First-principles data

marcasite-type RuSb2 (space group No. 58) was studied in DFT-PBE, where its volume equals 22 Å³/atom. In the lab, RuSb2 (Pnnm) shows a volume of 21.05 Å³/atom (diffraction).
Within DFT-PBEsol, GeP2Te4 (space group No. 119) (at 3 GPa) is found to have a volume of 24 Å³/atom.
h-BN (space group P63/mmc) was studied in HSE06@PBE, where its calculated smallest direct gap equals 4.854 eV. As measured, BN (hexagonal (layered), P63/mmc) has a smallest direct gap of 6.42 eV (film, 300 K, photocurrent excitation spectroscopy).
strontium bismuth oxide (Sr2Bi2O5) (space group No. 14) was studied in DFT-PBE, where its energy of formation equals -2.0 eV/atom.
rocksalt LiCl (space group No. 225) (+1% (001) biaxial strain) was studied in DFT-r2SCAN, where its density equals 2.121 g/cm³. Measurements on unstrained LiCl (Fm-3m) find a density of 2.068 g/cm³ (single crystal, 295 K).
Within DFT-PBE, metacinnabar (HgS) is found to have a bulk modulus of 50 GPa. Experimentally, HgS (P3221) has a bulk modulus of 19.4 GPa (powder, high-pressure X-ray diffraction to 20 GPa).
Within PET-MAD-S 1.6 (machine-learned potential), a 2D sheet of La2GeBr2 (biaxial strain ε∥ = +0.8%) is found to have an energy relative to the unstrained cell of 0.935 meV/atom and a mean in-plane stress, positive in tension of 0.550 N/m.
Within DFT-r2SCAN, titanium niobium germanide (TiNbGe4) (space group No. 22) (at 10 GPa) is found to have a volume of 15 Å³/atom.
BaSrTi2O6 (space group Cm) (+0.5% uniaxial strain along [100]) was studied in PW91, where its calculated smallest direct gap equals 2.364 eV. In the lab, BaSrTi2O6 (alloy, Pm-3m) shows a smallest direct gap of 3.96 eV (film, optical transmittance).
hafnium zirconium titanium nitride (HfZrTi2N4) (space group No. 65) (+4.5% (001) biaxial strain) was studied in TPSS, where its density of states within about 0.2 eV of the Fermi level equals 0.460 states/eV per atom.
Within DFT-PBE, BaCaLuAsO6 (space group No. 131) (+1% (001) biaxial strain) is found to have a mean in-plane stress, positive in tension of 3.005 GPa.
Within PW91, a 2D sheet of ordered BiBr1.5I1.5 (uniaxial strain εyy = +1.2%, y in-plane and ⊥ shortest lattice vector) (remark: doubtful) is found to have an ionization energy of 6.8 eV.
Within GW (G₀W₀@PBE), ordered Hf0.5Zr0.5O2 (space group No. 7) is found to have a calculated smallest direct gap of 5.495 eV.
Within DFT-PBEsol, ZnSbPO (space group No. 129) (at 3 GPa) is found to have a density of states within about 0.2 eV of the Fermi level of 0.073 states/eV per atom.
Within revPBE, SrZrFe4 (space group F-43m) is found to have a net moment of 1.2 μB/atom.
Within DFT-PBE, ordered Hf0.25Zr0.75O2 (space group No. 1) (-1.5% uniaxial strain parallel to [001]) is found to have a volume of 12 Å³/atom.
the Ag-Au-Cu-Sn compound Ag3AuCu2Sn2 (space group No. 6) ((010) in-plane biaxial strain of +3%, no out-of-plane cell relaxation) was studied in PET-MAD-S 1.6 (machine-learned potential), where its energy relative to the unstrained cell equals 16.04 meV/atom and its mean in-plane stress, positive in tension equals 4.483 GPa.
ordered Ge0.5Si0.5O2 (space group No. 149) was studied in rigid-ion Morse (force field) (remark: doubtful), where its energy relative to the P63 order equals -1.059 meV/atom.
Within MS2, yttrium indium gallium oxide (Y2InGaO6) (space group No. 187) is found to have a volume of 13 Å³/atom.
ordered Ga1.5In0.5O3 (space group No. 146) was studied in DFT-PBEsol (remark: doubtful: it includes the strain energy of another functional's geometry), where its energy of formation equals -1.8 eV/atom.
Within SevenNet-l3i5+D3(BJ) (machine-learned potential), cesium rubidium gold germanide (CsRb5Au2Ge8) (space group No. 25) ((001) in-plane biaxial strain of -2.4%, no out-of-plane cell relaxation) is found to have an energy relative to the unstrained cell of 3.814 meV/atom and a mean in-plane stress, positive in tension of -0.841 GPa.
Within PET-OMAD-S (machine-learned potential), scandium indium nitride (Sc4In3N7) (space group No. 160) is found to have an elastic constant C44 of 97.90 GPa, a Poisson's ratio (Hill average) of 0.246, a longitudinal speed of sound in a polycrystal of 7.379 km/s, a transverse speed of sound in a polycrystal of 4.283 km/s and an elastic Debye temperature of 622.6 K.
NaGe3 (space group Pm-3m) was studied in WC+SOC (remark: doubtful), where its mean Fermi velocity equals 7.228 10⁵ m/s.
Within MACE-MPA-0 (machine-learned potential), the Mn-Co compound MnCo7 (space group No. 35) (+3% uniaxial deformation along [100], cell otherwise fixed) is found to have an energy relative to the unstrained cell of 7.102 meV/atom and a uniaxial stress, positive in tension of 6.609 GPa.